First-principles data

Formula  Space group  expt.  Theory  Remark  Mean atomic volume [Å³/atom]
TlAsF6  R-3  -  r2SCAN  -  14.9
Au₆CuAl₂  Fmmm  -  r2SCAN  -  16.2
CaAg₂GeSi  I4mm  -  PBEsol  -  19.1
CaRu2O6  P-31m  -  PBEsol  -  12.4
Fr₉BiSb₂  Immm  -  PET-MAD-S 1.6 (machine-learned potential)  -  56.8
V₂CrB₆  P6/mmm  -  PBEsol  -  7.6
La2Ir2RhHg  C2/m  -  PBEsol  -  19.6
ScRhPt₂  C2/m  -  MACE-MPA-0 (machine-learned potential)  -  15.9
ZrCu₂Sn  P6₃/mmc  -  PBEsol  -  16.5
Zr₄WZn₃  P4/mmm  -  PBEsol  -  18.1
Y₃RhPd₂InSn₂  Amm2  -  SevenNet-0 (machine-learned potential)  doubtful: it relaxed to a cell whose proportions differ from the given one's by over 8%  22.0
Ba₄SrAu₂O₈  I4/mmm  -  SevenNet-l3i5+D3(BJ) (machine-learned potential)  -  17.2
CaMoO₄  I4₁/amd  CaMoO4 (I41/a): volume = 12.99 Å³/atom (298 K, diffraction)  r2SCAN+rVV10  -  14.7
Be₄Sn₄P₆BiSb  P1  -  PET-OMat-S (machine-learned potential)  -  22.3
AgAu₃O₄  P1̄  -  PBEsol  doubtful: it relaxed to a cell whose proportions differ from the given one's by over 8%  15.6
BaSrHfS₄  P2₁/m  -  PBEsol  -  27.8
CoAgCu2  R3m  -  PBEsol  -  12.6
VSn₂O₆  C2/m  -  HSE06  -  11.7
Mg₂Hg₄S₂Te₃Se  P1  -  HSE06  -  30.1
RhZn₂Ga  P2₁/m  -  PBEsol  -  13.8
Sb₂SSe₂  R3̄m  -  PET-OMat-S+D3(BJ) (machine-learned potential)  -  25.6
Mg₂Sc₂MnS₆  C2/m  -  PET-OMat-S (machine-learned potential)  -  19.6
Mg₂SeS  P4̄m2  -  SCAN  -  24.3
Ti₂MoCu  Fm3̄m  -  r2SCAN  -  14.9
BaPbTiSnO₆  Pmmm  -  HSE06  -  13.0
Ti₃Nb₃Ge₄  Amm2  -  PET-OMat-S (machine-learned potential)  -  16.6
double perovskite CaHe₂ZrF₆  -  -  r2SCAN  -  15.6
In3Se  C2/m  -  PBEsol  -  25.8
In5CP2N2  C2/m  -  PBEsol  -  15.9
BaMgAuGe2  F222  -  PBEsol  doubtful: it relaxed to a cell whose proportions differ from the given one's by over 8%  22.7
RhBiSe  P2₁3  -  r2SCAN+D3(BJ)-ATM  -  21.0
TlAlPo2  I4/mcm  -  vdW-DF-cx  -  32.7